Hf5N6H2 in P-3m1, (0001) surface | r2SCAN | E_vac − E_F 2.00 eV
tungstenite (WS2) in P6_3/mmc | vdW-DF3-opt2 | cell volume per atom 17.9 Å3/atom [lab value: volume 17.68 Å³/atom (diffraction)]
SnGeClF3 in P2_13 | DD-r²SCANH with spin-orbit coupling | DD-r2SCANH minimum direct gap minus fundamental gap 0.00 eV
Ca8(HTe)(OH)15 in Cm, scheme: MBD-FI, parts: layers | HSE06 without dispersion (on r²SCAN+rVV10's structures) | exfoliation energy (HSE06, no vdW correction) -2.5 meV/Å²
BiTa6O10(AsO4)5 in P2 | r²SCAN+rVV10 | E_form -2.17 eV per atom
spinel Co2SiO4 | r²SCAN+U (remark: the magnetic order is undecided) | site magnetic moment (max.) 2.62 Bohr magnetons | J_s 1.03 T | energy of the lowest non-ferromagnetic order relative to the ferromagnetic state 0.0 meV per magnetic atom [lab value: Co2SiO4 (Pnma): ordered moment 3.87 μB (single crystal, for Co, 2.5 K, Co1 (4a) site, neutron diffraction)]
Cs4Ba4Ni11Cu5SiAs15 in P1 | r2SCAN | E_form -0.52 eV per atom
BaSr2In6O12 in P-6 | r2SCAN | E_form -2.21 eV per atom
CaSO4 in Cmcm | r2SCAN | D_calc 2.73 g/cc | decomposition energy (negative if stable) 40 meV atom⁻¹ | atomization energy per atom 5.06 eV per atom [lab value: density 2.96 g/cm³ (CaSO4 II (anhydrite)), cohesive energy 2887.8 kJ/mol (298.15 K, enthalpy of atomisation at 298 K)]
Sc4Ti9C11 in C2/m, hydrogen interstitial | r2SCAN | change in cell volume induced by one extra hydrogen atom -1.1 Å3
CaZrS3 in R-3 | r2SCAN | total magnetic moment per atom 0.00 μB per atom
YThSi2 in P21/m | r2SCAN | E_form -0.79 eV per atom